Formula  Space group  System  Method  Result  experiment
BiCuSeCl2  Cmcm, orthorhombic  -  r2SCAN+rVV10  volume 22.6 Å^3/atom  -
LuFeGa  Ama2, orthorhombic  -  r2SCAN  net magnetization 0.00 μB/atom  -
Cs4Mo2O7(O2)  P1, triclinic  spin-unpolarized  r2SCAN+U  formation energy -2.02 eV/atom  -
Al2V6O9  C2/m, monoclinic  -  r2SCAN+U  maximum local moment m_max 2.15 μB; net magnetization 0.00 T; FM stabilisation energy against the most favourable competing order -346 meV per magnetic atom  -
Bi2O3  R-3c, rhombohedral  -  r2SCAN+rVV10  calculated min. direct gap 3.00 eV  Bi2O3 (β, tetragonal, P-421c): band gap = 2.58 eV
Cs4Br2ClF  I4/mmm  -  r2SCAN+rVV10  formation energy -2.27 eV/atom  -
Hf3Ta2V2O13  C2/m, monoclinic  -  PBE  volume 13.1 Å^3/atom  -
SrLaNiO4  I4mm, tetragonal  -  r2SCAN+U  formation energy -2.67 eV/atom  -
Ba2Cu3O5  Imm2  -  r2SCAN  maximum local moment m_max 0.60 μB; net magnetization 0.00 T; FM stabilisation energy against the most favourable competing order -3 meV per magnetic atom  -
Ac2NiH6  P21/m  -  r2SCAN  density 6.77 g/cc; formation energy with respect to competing phases 22 meV atom⁻¹; E_coh per atom 3.44 eV/atom  -
Eu3SnN  Pm-3m  -  r2SCAN  formation energy -1.02 eV/atom  -
RhCu4Zn2  R-3m  -  r2SCAN  net magnetization 0.00 μB/atom  -
SrSc2ThO6  P4/nbm  -  r2SCAN  volume 13.1 Å^3/atom  -
K5Cu4O7(O2)  P1  -  r2SCAN  formation energy -1.06 eV/atom  -
Rh2Ga2Ge  P-4c2  -  PBE  formation energy -0.54 eV/atom  -
Li3NiF6  P1, triclinic  -  r2SCAN+U  volume 9.5 Å^3/atom  -
CaMn7O12  Im-3, cubic  -  r2SCAN  volume 10.0 Å^3/atom  CaMn7O12 (R-3): volume = 10.01 Å³/atom (250 K, diffraction)
CuCrO(PO4)  C2/c  -  PBE+U  net magnetization 0.25 μB/atom  -
CrGeO4  Cmmm, orthorhombic  -  r2SCAN+U  density 5.51 g/cc; formation energy with respect to competing phases 35 meV atom⁻¹; D(EF) 0.08 per eV per atom  -
CsFeUO5  P-3m1  -  r2SCAN+U  volume 18.2 Å^3/atom  -
CoMnI4  P2221  -  r2SCAN+U  density 4.26 g/cc; formation energy with respect to competing phases 3 meV atom⁻¹  -
Na2LiAlH6  P21/c  -  r2SCAN  calculated min. direct gap 3.57 eV  -
MnSO4  I41/amd  -  PBE  net magnetization 0.00 μB/atom  -
K2NaFeO2  P42/mnm, tetragonal  -  r2SCAN  net magnetization 0.00 μB/atom  -